Computed values

HSE06 gives CdZnSeTe (I2₁2₁2₁, #24) (under 2 GPa) a calculated smallest direct gap of 1.669 eV.
r²SCAN gives Cu₂IrAg (Pmmm, #47) a density of 12.90 g/cm³, a mean distance to the nearest neighbour of 2.608 Å, a lattice constant a of 2.675 Å, a lattice constant b of 3.651 Å, a lattice constant c of 5.630 Å and a mean distance from the Cu site to its 12 nearest neighbours of 2.693 Å.
HSE06 predicts that ZnHgPb2O6 (R3) has a calculated band gap of 0.51 eV.
PBEsol gives BaInBO₃F₂ (P6₃/m, #176) a volume of 13.1 Å³ per atom.
PBEsol gives Hf2Sn2O (P-3m1) (remark: without LO-TO splitting) a top optical phonon of 370 cm⁻¹.
SevenNet-l3i5 (machine-learned potential) predicts that LaY₄Ta₂O₁₂ (Cm, #8) has a bulk modulus of 146 GPa.
r²SCAN predicts that Y₂PtAg (Amm2, #38) has a lattice constant a of 4.606 Å, a lattice constant b of 3.782 Å, a lattice constant c of 10.65 Å, a density of 8.601 g/cm³ and a mean distance to the nearest neighbour of 2.940 Å.
PBEsol gives K3NaSiCN4 (Cm) (remark: doubtful) a mean electronic relative permittivity of 3.217 and a long-wavelength refractive index (mean over directions) of 1.794.
HSE12s gives HfSeTe (P3m1, #156) a calculated band gap of 0.28 eV.
r²SCAN predicts that CeFeGe₃ (I4mm, #107) (under uniaxial strain of -1% in the [001] direction) has a mean transverse strain of 0.267 %.
AM05 gives NbCr₃C₄ (Pm3̄m, #221) (remark: doubtful: it includes the strain energy of another functional's geometry) an energy of formation of 0.07 eV per atom.
HSE06 gives chalcopyrite cadmium germanium diphosphide (I4̄2d, #122) a volume of 22.5 Å³ per atom. When it is measured, the volume is 22.15 Å³/atom (diffraction).
MACE-MPA-0 (machine-learned potential) predicts that Zr₃Co₄Zn (R3̄m, #166) has a shear modulus (Hill average) of 49.68 GPa, a Young's modulus (Hill average) of 133.6 GPa, an elastic constant C11 of 219.0 GPa, an elastic constant C12 of 112.4 GPa, an elastic constant C13 of 102.4 GPa and an elastic constant C33 of 218.1 GPa.
LDA predicts that GaAlPSb (I2₁2₁2₁, #24) has a lowest optical phonon at the zone centre (negative if imaginary) of 79.42 cm⁻¹.
PBEsol+U gives Be₂HgZnTe₄ (P3m1, #156) (remark: without LO-TO splitting) a top optical phonon of 481 cm⁻¹.
r²SCAN predicts that Cd₅MgS₄Se₂ (P3̄m1, #164) has an energy of formation of -0.86 eV per atom.
PBEsol gives RbMgTeI (P3m1, #156) an energy of formation of -1.15 eV per atom.
r²SCAN gives K₂Na₂SnO₄ (C2/m, #12) (remark: doubtful) a hole mass (harmonic mean over directions) of 1.620 m_e.
HSE06 gives Zr2Nb (Cmcm) a calculated band gap of 0.00 eV.
HSE06 predicts that RbNa₂H₃ (Immm, #71) (under uniaxial strain of +0.75% in the [001] direction) has a lattice constant a of 3.877 Å, a lattice constant b of 4.755 Å, a lattice constant c of 12.09 Å, a density of 2.005 g/cm³, a mean distance to the nearest neighbour of 2.429 Å and a shortest distance from Na to its first shell of neighbours of 2.284 Å.
r²SCAN predicts that BaTiNb₂O₈ (P3̄m1, #164) (under uniaxial strain of -3% in the [112̄0] direction) has an energy relative to the unstrained cell of 4.210 meV/atom and a uniaxial stress, positive in tension of -2.605 GPa.
r2SCANh gives AgHg₂InS₄ (I4̄2m, #121) (uniaxial ε_[001] = +3%, ε_⊥ = 0) a calculated smallest direct gap of 0.831 eV, an energy relative to the unstrained cell of 4.917 meV/atom and a uniaxial stress, positive in tension of 2.060 GPa.
HSE06 predicts that Y₄C₂SSe (P6̄m2, #187) has a volume of 19.6 Å³ per atom.
PET-OMAD-S (machine-learned potential) gives V₂Ru₃Zn (P4/mmm, #123) a lowest optical phonon at the zone centre (negative if imaginary) of 115.2 cm⁻¹.